Simulation summary

compound & symmetry & system & experiment & method & remark & result \\
\hline
MnNiGe & F$\bar{4}$3m & - & - & DFT-r2SCAN & - & B$_{0}$ 119 GPa \\
Fe$_{9}$Pd$_{9}$Pt$_{8}$ & P4/m & - & - & DFT-r2SCAN & - & net spin moment 1.35 Bohr magnetons per atom \\
(114) MgMo$_{3}$Co$_{4}$Ge$_{4}$ surface & I$\bar{4}$2m & NM calculation & - & r2SCAN+rVV10 & may be polar & γ$_{surf}$ 2.75 J/m^2 \\
CoPd$_{5}$Pb$_{2}$Bi$_{2}$Se$_{4}$ & P1 & double counting: fixed, bands: pbesol, kelvin: 600 & - & PBEsol+DMFT at 600 K with a fixed double counting & - & smaller of the magnetic-ion shares of the valence and conduction band edge states in DMFT, taken as 0 when no gap exists or a wide band sets it 0.00 % \\
(311) L21 Co$_{2}$MnSb surface & - & - & - & DFT-r2SCAN & - & work function φ 4.17 eV \\
corrugated-layer lithium iron dioxide & - & - & LiFeO2 (disordered rock salt, Fm-3m): bulk modulus 152.8 GPa (300 K, synchrotron powder XRD) & r2SCAN+U & - & B$_{0}$ 136 GPa \\
La$_{3}$Ru$_{7}$ & Pnma & - & - & DFT-PBEsol & - & net spin moment 0.00 Bohr magnetons per atom \\
CeSm2Ru2 & C2/c & - & - & DFT-r2SCAN & - & shear modulus μ 26 GPa; Young's modulus E 69 GPa \\
AgGeF$_{3}$ & P2$_{1}$3 & - & - & DFT-r2SCAN & - & computed smallest valence-to-conduction band separation at the same k-point 4.37 eV \\
PtTi$_{2}$Te$_{4}$ & P2$_{1}$/m & - & - & r2SCAN+rVV10 & - & mean atomic volume 25.4 Å³ per atom \\
FeMoF6 & P4122 & - & - & r2SCAN+U & - & mass per unit volume 2.88 g/cm^3; formation energy with respect to competing phases 34 meV per atom \\
Gd$_{2}$MoO$_{5}$ & I4/m & - & - & DFT-r2SCAN & - & net spin moment 0.00 Bohr magnetons per atom \\